DFT results

CSi5 (P31m); DFT-PBE; E_form 0.2 eV/atom
Ag3CuNi2Sn2 (Pm), strained +6.75% in shear between [100] and [010]; DFT-PBEsol; nearest-neighbor distance averaged over all atoms 2.672 Å; shortest Cu–X distance (X in the first shell) 2.642 Å; longest Cu–neighbour distance in the first coordination sphere 3.017 Å
face-centered cubic palladium; EAM (force field); volume 15 A^3/atom; vs experiment: volume = 14.71 Å³/atom (diffraction)
rock salt lead(II) selenide (Fm-3m), under biaxial strain of +2% in the (001) plane; DFT (r2SCAN) (remark: without LO-TO splitting); ω_max(Γ) 30 cm-1; vs experiment: unstrained PbSe (Fm-3m): zone-centre TO phonon = 44 cm⁻¹ (300 K)
SnS2O6 (Pa-3); DFT (r2SCAN); density 3.653 g/cm^3; nearest-neighbor distance averaged over all atoms 1.598 Å; length of lattice vector a 7.973 Å; avg. NN distance at the S site (3 neighbors) 1.542 Å
Sr2BiTaO6 (Pmm2); DFT-PBE (remark: doubtful: it includes the strain energy of another functional's geometry); E_form -2.4 eV/atom
BiGeSbTe4 (I-4m2); DFT-PBE; E_form 0.0 eV/atom
Si5C3 (P-43m); DFT (r2SCAN) (remark: without LO-TO splitting); ω_max(Γ) 688 cm-1
MnV2SnO6 (P2_1/m); PBE+U; largest on-site spin moment 4.610 Bohr magnetons
NaSbSTe (Pmm2), at 6 GPa; DFT-PBE; length of lattice vector a 4.152 Å; b 5.567 Å; cell parameter along the c axis 12.34 Å; density 5.316 g/cm^3; nearest-neighbor distance averaged over all atoms 2.753 Å; shortest Na–X distance (X in the first shell) 2.679 Å
PdNi3SiGe3 (Pm); MACE-MPA-0 (machine-learned potential); softest optical mode frequency at q = 0 (negative if unstable) 95.81 cm-1
MnRuAs (P-62m), at 3 GPa; DFT-PBEsol; relative volume change -1.539 %
PbGe9 (Imm2), under uniaxial strain of -4.5% in the [100] direction, other dimensions fixed; PBEsol+SOC; electronic density of states near the Fermi level (within about 0.2 eV) 0.086 states/eV per atom
SnSi7C8 (Pm), +2.25% shear strain between [010] and [001]; DFT (r2SCAN); computed lowest direct band-gap energy E_dir 1.931 eV
Ni2In-type rubidium sulphide; hybrid DFT (HSE06); computed band gap 3.2 eV
Ag2TaNbO6 (R3), at 6 GPa; DFT-PBEsol; effective mass of electrons 0.51 m_e
KAsTe2 (P4/mbm); DFT-PBEsol; electronic density of states near the Fermi level (within about 0.2 eV) 0.720 states/eV per atom
Cd4ZnSe5 (I-4m2), +0.8% uniaxial strain along [001]; DFT-PBEsol; direction-averaged hole mass m_h (harmonic mean) 0.144 m_e; total energy per atom referenced to zero strain 0.127 meV atom⁻¹; uniaxial stress (+ tensile, − compressive) 0.235 GPa
CoPtPdMn (Pmmm), under uniaxial strain of -2.4% in the [010] direction, other dimensions fixed; DFT-PBE; magnetic moment per atom 0.0 μB per atom
FeIn2 (Fmmm), on the lattice of FeSn2; DFT-PBE; magnetic moment per atom 0.0 μB per atom
Zr3GeO8 (Immm), ε_[010] = +2%, uniaxial; PBE0@PBE; computed band gap 4.6 eV
FeBr2 (ferrous bromide), two-dimensional (2D) nanosheet, +1% in-plane biaxial strain; hybrid DFT (HSE06); magnetic moment per atom 1.3 μB per atom
PtPdTe4 (P2_1/c), ε_[001] = -1.2%, uniaxial; DFT-PBEsol; volume 24 A^3/atom
PbPdO2 (Imma), +0.75% uniaxial strain along [001]; DFT-PBEsol (remark: doubtful); electronic density of states near the Fermi level (within about 0.2 eV) 0.071 states/eV per atom
VNbO4 (Cmmm), under uniaxial strain of -3.6% in the [100] direction, other dimensions fixed; SevenNet-0 (machine-learned potential); total energy per atom referenced to zero strain 21.45 meV atom⁻¹; uniaxial stress (+ tensile, − compressive) -16.81 GPa
InGa2N3 (I-4m2); PBE0@PBE; computed lowest direct band-gap energy E_dir 2.424 eV
In5AlP6 (P3m1); PET-OMat-S (machine-learned potential); E_form -0.3 eV/atom
Mg2SnSiO6 (R3); MACE-MPA-0+D3(BJ) (machine-learned potential); B_0 166 GPa
Nb3Cr3Ga2 (Pmm2); PET-OMat-S (machine-learned potential) (remark: without LO-TO splitting); ω_max(Γ) 302 cm-1
Mg3CuZn2O6 (P3m1); MACE-MPA-0 (machine-learned potential); B_0 126 GPa
KLiTa2O6 (R3); DFT-PBEsol (remark: doubtful); direction-averaged hole mass m_h (harmonic mean) 1.944 m_e
Ru2Co2Cu3Al7 (P4mm), at 12 GPa; PET-OMat-S (machine-learned potential); volume 12 A^3/atom